With SCAN, we obtain for Li₂BaNb₂O₇ (lithium barium niobium oxide) [#139] a cell volume per atom of 12.1 A^3/atom.
With DFT-PBEsol, we obtain for CoCu3C6N6 [P-31m] (remark: doubtful: two programs disagree under PBEsol) a cell volume per atom of 15.7 A^3/atom.
Calculations on ScP (scandium phosphide) [#187] with DFT-PBEsol yield a cell volume per atom of 18.9 A^3/atom. In the lab, ScP (Fm-3m) shows a volume of 18.74 Å³/atom (diffraction).
Calculations on LiLu₂NbO₆ (lithium lutetium niobium oxide) [#14] (under biaxial strain of -0.8% in the (010) plane) with r2SCAN+SOC yield a cell volume per atom of 11.4 A^3/atom.
With DFT-HSE06, we obtain for Ac₂HfN₂S₂ [#139] (-1.5% strain applied along the [001] axis) a cell volume per atom of 19.7 A^3/atom.
With DFT-r2SCAN, we obtain for TbMnSb₂ (terbium manganese antimonide) [#129] a cell volume per atom of 24.7 A^3/atom.
With DFT-PBEsol, we obtain for intermetallic TaNbRu₄ [#164] a cell volume per atom of 15.1 A^3/atom.
Calculations on Cd₂SnGeP₃As [#1] with MACE-MPA-0 (machine-learned potential) yield a cell volume per atom of 25.4 A^3/atom.
With DFT-HSE06, we obtain for Ba₂MgN₆Ge₆O₆ [#148] a cell volume per atom of 15.3 A^3/atom.
With r2SCAN+rVV10, we obtain for intermetallic SrCa₃Au₄ [#156] a cell volume per atom of 29.9 A^3/atom.
With PET-MAD-S 1.6 (machine-learned potential), we obtain for Fr₅BrClI₃ [#1] (Cm ordered phase, 42% dissimilar pairs) a cell volume per atom of 55.4 A^3/atom.
Calculations on Mo3S2Te4 [P3m1] with rev-vdW-DF2 yield a cell volume per atom of 22.6 A^3/atom.
Calculations on Ag₂HgSiS₄ [#31] (under biaxial strain of -3% in the (001) plane) with DFT-r2SCAN yield a cell volume per atom of 21.7 A^3/atom.
With MACE-MPA-0 (machine-learned potential), we obtain for SrCu₂SiS₄ [#121] (remark: doubtful: it relaxed to a cell whose proportions differ from the given one's by over 8%) a cell volume per atom of 20.6 A^3/atom.
Calculations on intermetallic Co₂NiAl [#123] with MACE-MPA-0 (machine-learned potential) yield a cell volume per atom of 11.3 A^3/atom.
With DFT-PBEsol, we obtain for Co5Pt2Pd [R3m] (spins ferromagnetic) a cell volume per atom of 12.4 A^3/atom.
With DFT-r2SCAN, we obtain for BaCu₂TiS₄ (barium copper titanium sulfide) [#23] (under 3 GPa) a cell volume per atom of 21.4 A^3/atom.
Calculations on Nb₃Te (niobium telluride) [#223] with DFT-r2SCAN yield a cell volume per atom of 18.3 A^3/atom.
Calculations on Ca₂AgGe₂ (calcium silver germanide) [#12] with DFT-PBEsol yield a cell volume per atom of 22.2 A^3/atom.
With HSE12+SOC, we obtain for intermetallic LiVPtHg [#216] a cell volume per atom of 14.9 A^3/atom.
Calculations on Ba₃Sc₂Cu₂O₅S₂ [#139] (under biaxial strain of -0.5% in the (110) plane) with DFT-r2SCAN yield a cell volume per atom of 16.6 A^3/atom.
Calculations on intermetallic TiNbRu₂Co₂ [#44] with DFT-HSE06 yield a cell volume per atom of 13.5 A^3/atom.
Calculations on Bi₂SbS₄ [#74] with DFT-HSE06 yield a cell volume per atom of 26.3 A^3/atom.
Calculations on LaGe (lanthanum germanide) [#63] with DFT-HSE06 yield a cell volume per atom of 26.9 A^3/atom.
Calculations on ZnIn2SnP4 [Amm2] with PET-OMat-S (machine-learned potential) yield a cell volume per atom of 24.9 A^3/atom.
Calculations on intermetallic WNi₅Al₄ [#123] (under biaxial strain of +1.5% in the (001) plane) with DFT-HSE06 yield a cell volume per atom of 12.1 A^3/atom.
Calculations on Hf7W6O30 [P3] with DFT-HSE06 yield a cell volume per atom of 13.8 A^3/atom.
Calculations on WCu3 [Fm-3m] (-1.2% biaxial strain in the (001) plane) with r2SCAN-L yield a cell volume per atom of 12.8 A^3/atom.
Calculations on YAlO3 [Pnma] (+0.5% biaxial strain in the (001) plane) with DFT-PBEsol yield a cell volume per atom of 10.2 A^3/atom. When unstrained YAlO3 (P63/mmc) is measured, the volume is 12.34 Å³/atom (diffraction).
With DFT-HSE06, we obtain for intermetallic HfZrAg₈ [#12] (+3.6% strain applied along the [100] axis) a cell volume per atom of 18.5 A^3/atom.
With DFT-PBEsol, we obtain for intermetallic Mo₃Pt₅ [#123] a cell volume per atom of 14.9 A^3/atom.
With PET-OMat-S+D3(BJ) (machine-learned potential), we obtain for Al₂SbP [#122] a cell volume per atom of 25.5 A^3/atom.